DFT results

LiAlSn5 (Imm2, no. 44) was studied in r2SCAN, where its calculated density equals 5.04 g/cc, its energy relative to the most stable decomposition products equals 12 meV per atom and its cohesive energy equals 3.15 eV per atom.
Within r²SCAN+rVV10, Ti3TaC3O2 (P3m1, no. 156) is found to have a total magnetic moment per atom of 0.0 μB per atom.
Within PBE, Ce2OsIr3 (P6_3/mmc, no. 194) is found to have a bulk elastic modulus of 198 GPa.
Within r2SCAN, Heusler LiNi2Ge is found to have a cell volume per atom of 11 Å3/atom.
Within r²SCAN+rVV10, ScZrCl6 (Pmma, no. 51) (remark: the magnetic order is undecided) is found to have a largest site-resolved magnetic moment of 0.07 Bohr magnetons, a μ_0M_s of 0.01 T, an abs(P(EF)) of 48 % and an energy change from FM to the most stable non-FM ordering of 4 meV per magnetic atom.
Hf2PbB (P6_3/mmc, no. 194) was studied in r2SCAN, where its bulk elastic modulus equals 113 GPa.
Within LAK, Ba2MgP2 (Cmc2_1, no. 36) is found to have a calculated density of 3.84 g/cc and an energy relative to the most stable decomposition products of 16 meV per atom.
Cs2Ce(PO4)2 (P-3m1, no. 164) was studied in r2SCAN, where its cell volume per atom equals 20 Å3/atom.
Cs2AgMnS4 (I-4, no. 82) was studied in PBE, where its cell volume per atom equals 30 Å3/atom.
Within r2SCAN, Sc4NiAlSi4 (Pmmn) is found to have an E_f of -0.8 eV per atom.
YZn2Ga2 (I4/mmm) was studied in r2SCAN, where its cell volume per atom equals 18 Å3/atom.
Within r2SCAN, Mg2ScRuO6 (P1, no. 1) is found to have a cell volume per atom of 11 Å3/atom.
ordered LiMg0.5Zn0.5As (P-4m2, no. 115) was studied in r2SCAN, where its computed E_gap equals 1.6 eV.
Within r²SCAN+rVV10, CsInSn2Br6 (Pmc2_1, no. 26) is found to have a cell volume per atom of 36 Å3/atom.
Within PBEsol, La2ReO6 (P2_1/c, no. 14) (remark: the magnetic order is undecided) is found to have a total magnetic moment per atom of 0.1 μB per atom.
Within r²SCAN+D4, NH4Cl3 (R3m, no. 160) is found to have an E_f of -0.6 eV per atom.
MgSn7 (Fm-3m, no. 225) was studied in PBE, where its bulk elastic modulus equals 46 GPa.
Within r2SCAN, Lu2Ni14As3 (R32, no. 155) is found to have a cell volume per atom of 12 Å3/atom.
Sr3Mn2Sb2Te2 (P-3m1, no. 164) was studied in r2SCAN, where its largest site-resolved magnetic moment equals 4.28 Bohr magnetons, its μ_0M_s equals 0.00 T and its energy change from FM to the most stable non-FM ordering equals -206 meV per magnetic atom.
Eu2H3Cl (P-3m1, no. 164) was studied in r2SCAN, where its calculated density equals 6.01 g/cc, its energy relative to the most stable decomposition products equals 10 meV per atom and its cohesive energy equals 3.33 eV per atom.
Within r²SCAN+rVV10, K2PdBr2F2 (Cmmm, no. 65) is found to have an E_f of -1.8 eV per atom.
Within r²SCAN+U, MnWI5 (Ama2) is found to have a computed E_gap of 3.0 eV.
ZnFeF4 (Cmmm) was studied in r²SCAN+U, where its largest site-resolved magnetic moment equals 3.47 Bohr magnetons, its μ_0M_s equals 0.00 T and its energy change from FM to the most stable non-FM ordering equals -1 meV per magnetic atom.
Within HSE06, W4Si8N16Se3 (Pc) is found to have a computed E_gap of 1.9 eV.
Within r²SCAN+U, FeO (I41/acd) is found to have a maximum altermagnetic splitting ΔE_max of 1.23 eV and a mean altermagnetic spin-splitting energy ⟨ΔE⟩ of 0.385 eV.
KZnN (P6_3/mmc, no. 194) was studied in r2SCAN, where its E_f equals 0.0 eV per atom.
Within r²SCAN+U+rVV10, NbV2Cl6 (P-31c) is found to have a cell volume per atom of 22 Å3/atom.
Within r²SCAN+U, Ni2F5 (P-1, no. 2) is found to have a cell volume per atom of 11 Å3/atom.
quartz-type BPO4 (P3121) was studied in r2SCAN, where its E_f equals -2.5 eV per atom.
As measured, OsB2 (Pmmn) has a volume of 9.18 Å³/atom (diffraction). Within r2SCAN, OsB2 (R-3m, no. 166) is found to have a cell volume per atom of 9 Å3/atom.
NiMoN2 (P6_3/mmc, no. 194) was studied in r2SCAN, where its total magnetic moment per atom equals 0.0 μB per atom.
Within r²SCAN+rVV10, GeHCl3 (Pnma, no. 62) is found to have an E_f of -0.9 eV per atom.